* In4SnS3 (I4/mmm): PET-MAD-S 1.6 (machine-learned potential) bulk elastic modulus 57 GPa
* orthorhombic SiS2, [010] axis strained uniaxially by -2.25%: r2SCAN+D3(BJ) calculated E_g 3.16 eV
* LaCuN (P42/mmc): MACE-MPA-0 (machine-learned potential) elastic tensor component C44 31.99 GPa, isotropic Poisson ratio (VRH) 0.308, isotropic aggregate V_P 4.415 km s⁻¹, isotropic aggregate V_S 2.325 km s⁻¹, Debye temperature from elastic constants 301.4 K
* In2NAs (P3m1), (10-10) plane strained biaxially by +3%: DFT-r2SCAN lattice parameter c 6.760 Å, theoretical density 5.960 g/cm3, mean nearest-neighbor separation 2.309 Å, shortest In nearest-neighbour distance 2.193 Å, longest center-to-vertex distance in the In coordination polyhedron 2.351 Å, strain along the (10-10) plane normal -2.659 %
* Sn (P-62m): DFT-PBEsol calculated E_g 0.00 eV; vs observed: Sn (α, Fd-3m): band gap 0.0 eV (300 K)
* Y2LuLaO6 (Pm): DFT-PBEsol total (electronic + ionic) dielectric constant 20.7
* Zr2N2Se (P63/mmc), (0001) plane strained biaxially by +0.5%: DFT-HSE06 calculated E_g 1.15 eV
* HfTiAu2 (P4mm), -2.25% biaxial strain in the (001) plane: PET-MAD-S 1.6 (machine-learned potential) energy difference ΔE with respect to the unstrained lattice 9.433 meV per atom, average in-plane normal stress (+ tensile, − compressive) -3.651 GPa
* MgBa3O (Pm-3m), (001) plane strained biaxially by -2%: SOGGA lowest zone-center optical phonon frequency (negative if imaginary) -56.94 1/cm
* AlNi4Y (Cmmm): DFT-PBEsol volume per atom 13.6 Å3/atom
* Al4In2P3As3 (P3m1): PET-OMAD-S (machine-learned potential) lowest zone-center optical phonon frequency (negative if imaginary) 36.45 1/cm
* CuAg2Sr (R3m): DFT-r2SCAN formation energy per atom -0.10 eV per atom
* GaSi3C3N (Pm): DFT-PBEsol volume per atom 10.5 Å3/atom
* Ti2N (Pmmn): HSEsol volume per atom 12.0 Å3/atom; vs observed: Ti2N (I41/amd): volume 12.58 Å³/atom (diffraction)
* Zn5HgS3Se3 (P3m1): DFT-PBEsol hole effective mass m_h* harmonically averaged over directions 0.294 mₑ, Hill-averaged shear modulus G_H 27.34 GPa, Hill-averaged Young's modulus 72.29 GPa, elastic tensor component C11 109.0 GPa, elastic tensor component C12 47.61 GPa
* NiGe (P213): MACE-MPA-0 (machine-learned potential) formation energy per atom -0.19 eV per atom
* WZnO4 (P2/c), [001] axis strained uniaxially by -2.4%: DFT-PBEsol lowest zone-center optical phonon frequency (negative if imaginary) 86.68 1/cm, mean electronic dielectric constant ε_∞ 5.384, direction-averaged n(0) 2.320; vs observed: unstrained WZnO4 (P2/c): refractive index 2.19 (single crystal, at 633 nm)
* CuNiP2 (P-3m1): PET-OMat-S (machine-learned potential) lowest zone-center optical phonon frequency (negative if imaginary) 85.14 1/cm
* ordered K0.5Na0.5CN (C2/c): DFT-PBEsol formation energy per atom -0.18 eV per atom
* C54 Al2Ru, at 2 GPa: DFT-PBEsol longest center-to-vertex distance in the Ru coordination polyhedron 2.707 Å, volume change -1.080 %
* ordered Cd0.125Zn0.875S0.625Se0.375 (P3m1): PET-OMat-S+D3(BJ) (machine-learned potential) bulk elastic modulus 68 GPa
* GaScInB2N5 (Cm): DFT-r2SCAN (remark: doubtful) hole effective mass m_h* harmonically averaged over directions 0.677 mₑ
* AlMoV4 (P4/mmm), at 6 GPa: DFT-r2SCAN calculated E_g 0.00 eV
* Mo2Ta3 (R-3m): DFT-PBEsol (remark: without LO-TO splitting) highest optical phonon frequency at Γ 236 1/cm
* ordered MgSn0.5Si0.5As2 (I-4): DFT-HSE06 calculated E_g^dir 1.866 eV, hole effective mass m_h* harmonically averaged over directions 0.294 mₑ
* AlTlPAs (P-4m2): rMS-RPBEl calculated E_g^dir 0.348 eV
* HfSc2N2 (Immm): MACE-MPA-0 (machine-learned potential) bulk elastic modulus 152 GPa
* Ni5GeGa (P4/mmm): AM05 volume per atom 11.9 Å3/atom
* ordered Sn0.6Ge0.4S2 (P-3m1): rVV10 electron effective mass m* 0.53 mₑ
* TiBaO3 (R-3): DFT-PBEsol (remark: without LO-TO splitting) highest optical phonon frequency at Γ 681 1/cm; vs observed: TiBaO3 (P4mm): highest zone-centre phonon 519 cm⁻¹ (polycrystal, Raman)
* ordered Mg0.4Cd0.6Se0.6Te0.4 (R3m), [0001] axis strained uniaxially by -3.6%: SevenNet-0 (machine-learned potential) volume per atom 30.8 Å3/atom
* AlCoSb (F-43m): optPBE-vdW lowest zone-center optical phonon frequency (negative if imaginary) 204.1 1/cm